| Crystal | Symmetry | Case | Functional | Remark | Result | lab value |
|---|---|---|---|---|---|---|
| CoCu | R-3m | -0.75% uniaxial strain parallel to [11-20] | MACE-MPA-0 (machine-learned potential) | - | elastic strain energy 0.465 meV/atom; stress along the uniaxial loading direction (positive for tension) -1.763 GPa | - |
| LiPd | P-6m2 | - | SevenNet-l3i5 (machine-learned potential) | - | bulk modulus B 77 GPa | - |
| 2H-WS2 | P63/mmc | - | optB88-vdW | - | cell volume per atom 18 Å³/atom | volume = 17.68 Å³/atom (diffraction) |
| ScAl3O6 | Cm | - | PBEsol | - | frequency of the lowest Γ-point optical mode (negative values denote imaginary frequencies) 140.5 cm-1; ε∞ (isotropic average) 3.551; directionally averaged long-wavelength refractive index 1.884 | - |
| ordered In0.6Ga0.2Al0.2N | Cm | - | LDA | - | hole eff. mass (directional harmonic avg.) 0.658 m₀ | - |
| Y2C3 | I-43d | - | PBEsol | - | cell volume per atom 14 Å³/atom | - |
| ordered Cs2Hf0.5Ti0.5Cl6 | R-3m | - | HSEsol | - | calculated bandgap 3.7 eV | - |
| AgCuCl2 | P-4m2 | - | PBE+D3(BJ) | - | heat of formation -0.3 eV per atom | - |
| InAlS3 | Cm | -3% uniaxial strain along [010], other dimensions held | B3LYP | - | calculated Eg^dir 3.033 eV | - |
| AsSb3SeTe5 | Cm | - | PBE+D3(BJ) | - | heat of formation -0.1 eV per atom | - |
| TiTa | P-3m1 | - | PBE+D3(BJ)-ATM+SOC | - | cell volume per atom 17 Å³/atom | - |
| WPt | P4/mmm | -4.5% uniaxial strain parallel to [110] | PBE | - | lattice constant a 2.716 Å; unit-cell parameter c 4.200 Å; density ρ 20.36 g/cm³; mean NN distance 2.716 Å; minimum first-shell coordination distance d_min of Pt 2.716 Å; maximum distance from Pt to its first-shell neighbors 2.893 Å | - |
| SnIn2Te4 | - | 2D sheet | LDA | doubtful: it includes the strain energy of another functional's geometry | heat of formation -0.2 eV per atom | - |
| Rb2NiAs2 | Cmcm | - | PBE | - | heat of formation -0.4 eV per atom | - |
| ordered AlP0.5As0.5 | R3m | - | PBEsol | - | hole eff. mass (directional harmonic avg.) 0.283 m₀; Hill-averaged shear modulus GH 42.48 GPa; aggregate Young's modulus Y (VRH) 108.1 GPa; elastic stiffness coefficient c11 144.2 GPa; elastic stiffness coefficient c12 51.23 GPa | - |
| MgGeNAs | P3m1 | - | MACE-MPA-0 (machine-learned potential) | - | Hill-averaged shear modulus GH 36.51 GPa; aggregate Young's modulus Y (VRH) 95.15 GPa; elastic stiffness coefficient c11 157.2 GPa; elastic stiffness coefficient c12 65.83 GPa; elastic stiffness coefficient c13 36.67 GPa; elastic stiffness coefficient c33 138.5 GPa | - |
| Cu2PbO2 | C2/c | - | PBE | - | lattice constant a 8.267 Å; cell length b 8.443 Å; unit-cell parameter c 6.109 Å; density ρ 7.745 g/cm³; mean NN distance 1.960 Å; ∠(a, c) of the conventional cell 132.6 deg | a = 8.223, b = 8.289, c = 6.015 Å (diffraction, on the paper's own axes) |
| ordered W0.5Mo0.5SeTe | P-6m2 | (0001)-plane biaxial strain: +0.5% | rev-vdW-DF2 | - | lattice constant a 3.429 Å; unit-cell parameter c 13.58 Å; density ρ 8.321 g/cm³; mean NN distance 2.643 Å; minimum first-shell coordination distance d_min of Se 2.573 Å; maximum distance from Se to its first-shell neighbors 2.573 Å | - |
| Mn2CoCuSb2 | P-4m2 | (100)-plane biaxial strain: +3% | PBEsol | - | magnetization M 1.3 μB per atom | - |
| Cu2WS4 | - | 2D sheet, uniaxial strain of +4% in the sheet plane, transverse to the shortest primitive vector | r2SCAN | - | ionization potential (IP) 5.9 eV | - |
| ordered Ta0.5Nb0.5W | C2/c | - | PBE | - | near-Fermi-level density of states (DOS, window half-width ≈ 0.4 eV) 0.718 states/eV per atom; energy per atom referenced to the C2/m-ordered phase with 44% unlike pairs -0.725 meV/atom | - |
| GeSi5 | P3m1 | (0001)-plane biaxial strain: +0.75% | PBEsol | - | perpendicular strain ε⊥ along the (0001) normal -0.321 % | - |
| GaInPSb | Pmm2 | - | rSCAN | - | calculated bandgap 0.0 eV | - |
| Cd3SSeTe | P3m1 | - | Stillinger-Weber (force field) | - | Hill-averaged shear modulus GH 27.52 GPa; aggregate Young's modulus Y (VRH) 69.78 GPa; elastic stiffness coefficient c11 86.02 GPa; elastic stiffness coefficient c12 31.09 GPa; elastic stiffness coefficient c13 30.03 GPa; elastic stiffness coefficient c33 96.78 GPa | - |
| SbVC2 | - | sheet, +1.2% biaxial strain in its plane | PBEsol | - | calculated Eg^dir 1.366 eV | - |
| Cd3Ag3AsP2 | P-6 | - | PBEsol | - | near-Fermi-level density of states (DOS, window half-width ≈ 0.2 eV) 0.323 states/eV per atom | - |
| Ca3HgCu2O6 | P2/m | - | SevenNet-0 (machine-learned potential) | - | heat of formation -1.7 eV per atom | - |
| EuRu2GaAs | I4mm | (001)-plane biaxial strain: +0.75% | PBE | - | cell volume per atom 19 Å³/atom | - |
| HfTa2Nb2N5 | R-3m | - | PBEsol | - | density ρ 12.42 g/cm³; mean NN distance 2.191 Å; lattice constant a 3.115 Å; unit-cell parameter c 38.01 Å; avg. NN distance at the Hf site (6 neighbors) 2.222 Å | - |
| LuNbO4 | P-4m2 | at 12 GPa | r2SCAN | - | cell volume per atom 11 Å³/atom | - |
| BiScO3 | Pnma | +1.5% uniaxial strain parallel to [100] | PBEsol | - | cell volume per atom 13 Å³/atom | unstrained BiScO3 (C2): volume = 13.73 Å³/atom (diffraction) |
| TaMo3N4 | P2/m | - | PET-MAD-S 1.6 (machine-learned potential) | - | Hill-averaged shear modulus GH 164.5 GPa; aggregate Young's modulus Y (VRH) 413.4 GPa; Poisson's ratio (Voigt–Reuss–Hill average) 0.257; longitudinal wave velocity of the polycrystalline aggregate 6.862 km s⁻¹; vt (polycrystal) 3.926 km s⁻¹; Debye temperature from elastic constants 598.7 K | - |